Computed values

As measured, BaCO3 (Pnma) has a volume of 15.19 Å³/atom (diffraction). With PET-OMAD-S (machine-learned potential), we obtain for barium carbonate (#62) a volume of 16.5 Å3/atom.

With MACE-MPA-0+D3(BJ) (machine-learned potential), we obtain for Ba2SrTi3O9 (Cmmm) (-0.75% uniaxial strain along [001]) a volume of 12.5 Å3/atom.

Experimentally, ReB2 (P63/mmc) has a volume of 9.08 Å³/atom (diffraction). With GGA-PBEsol, we obtain for hexagonal rhenium diboride (#194) a volume of 9.0 Å3/atom.

With DFT-LDA, we obtain for zirconium titanium nitride (ZrTi4N5) (#139) a volume of 9.7 Å3/atom.

With r²SCAN, we obtain for CoNiGeSi (#26) (-2.25% biaxial strain in the (100) plane) a volume of 12.2 Å3/atom.

With PET-OMAD-S+D3(BJ) (machine-learned potential), we obtain for molybdenum tungsten sulfide (Mo3WS8) (#44) (+0.5% biaxial strain in the (010) plane) a volume of 16.5 Å3/atom.

Experiment gives unstrained Ge (Fd-3m) a volume of 22.64 Å³/atom (298 K, diffraction). Calculations on 4H-germanium (+4.5% biaxial strain in the (0001) plane) with GGA-PBEsol yield a volume of 24.5 Å3/atom.

In experiments on unstrained TiO2 (P42/mnm), the volume is 10.41 Å³/atom (diffraction). Calculations on titanium(IV) oxide-II (+0.5% biaxial strain in the (010) plane) with PET-MAD-S 1.6+D3(BJ) (machine-learned potential) yield a volume of 10.2 Å3/atom.

With GGA-PBE, we obtain for MgGeN2 (R3m) a volume of 12.3 Å3/atom.

Calculations on luzonite-type InGa3N4 with vdW-DF2 yield a volume of 13.9 Å3/atom.

With GGA-PBEsol, we obtain for magnesium zinc telluride (MgZnTe2) (#156) (+1.5% biaxial strain in the (11-20) plane) a volume of 31.1 Å3/atom.

In the lab, YAs (Fm-3m) shows a volume of 24.21 Å³/atom (diffraction). Calculations on rock-salt yttrium monoarsenide (#225) with GGA-PBE yield a volume of 24.7 Å3/atom.

With GGA-PBEsol, we obtain for strontium iron niobate (#123) (remark: doubtful) a volume of 12.2 Å3/atom.

Calculations on Ti4VCN4 (R3m) (-0.5% uniaxial strain along [0001]) with MACE-MPA-0 (machine-learned potential) yield a volume of 9.5 Å3/atom.

With MACE-MPA-0 (machine-learned potential), we obtain for NbSn3S6Se2 (#8) a volume of 24.5 Å3/atom.

Calculations on hafnium titanium nitride (HfTiN2) (#164) with PET-OMat-S (machine-learned potential) yield a volume of 11.1 Å3/atom.

With GGA-PBE, we obtain for Cd2SSe (Cm) a volume of 27.9 Å3/atom.

Calculations on Ni2Ge (Pnma) (+1.5% biaxial strain in the (010) plane) with GGA-PBE yield a volume of 12.2 Å3/atom.

Calculations on Ti3CN2 (#71) (-0.8% biaxial strain in the (001) plane) with PET-OMAD-S (machine-learned potential) yield a volume of 9.4 Å3/atom.

With SevenNet-l3i5 (machine-learned potential), we obtain for titanium tantalum silicide (TiTaSi4) (#22) a volume of 14.5 Å3/atom.

With GGA-PBEsol, we obtain for indium gallium aluminum arsenide (InGa3Al2As6) (#156) (-1% biaxial strain in the (11-20) plane) a volume of 23.3 Å3/atom.

When unstrained WSi2 (I4/mmm) is measured, the volume is 13.48 Å³/atom (diffraction). With PET-MAD-S 1.6 (machine-learned potential), we obtain for tetragonal tungsten silicide (#139) (-2.4% uniaxial strain along [001]) a volume of 13.1 Å3/atom.

Experiment gives AlN (P63mc) a volume of 10.43 Å³/atom (diffraction). Calculations on wurtzite AlN (P63mc) with PBE+D3 yield a volume of 10.5 Å3/atom.

Calculations on Cd3HgS2Se2 (#25) with PET-OMat-S (machine-learned potential) yield a volume of 28.2 Å3/atom.

With GGA-PBE, we obtain for gallium aluminum arsenide (Ga5AlAs6) (#156) (+1.6% uniaxial strain along [1-100]) a volume of 24.1 Å3/atom.

When NaAuF4 (I4/mcm) is measured, the volume is 13.90 Å³/atom (diffraction). With GGA-PBE, we obtain for sodium tetrafluoroaurate(III) (#140) a volume of 15.0 Å3/atom.

With GGA-PBEsol, we obtain for TaRu3 intermetallic (#221) (+1% uniaxial strain along [110]) a volume of 14.4 Å3/atom.

Measurements on unstrained ErS (Fm-3m) find a volume of 20.15 Å³/atom (diffraction). With r²SCAN, we obtain for rock-salt erbium monosulfide (+2.4% uniaxial strain along [001]) (remark: not the ground state; doubtful: the cells may be in different spin or electronic states, so their differences needn't come from the stated change) a volume of 21.6 Å3/atom.

With r²SCAN, we obtain for barium strontium lead oxide (BaSrPb2O6) (#51) (Pmma order with 33% unlike pairs) a volume of 15.4 Å3/atom.

Calculations on gallium iron oxide (GaFeO3) (#221) with PBE+U (remark: doubtful) yield a volume of 11.1 Å3/atom.

Calculations on TaVCN (#156) (+1.5% biaxial strain in the (10-10) plane) with GGA-PBEsol yield a volume of 10.1 Å3/atom.

Calculations on SrCaNi5Zn5 intermetallic (#35) with DFT-LDA yield a volume of 14.6 Å3/atom.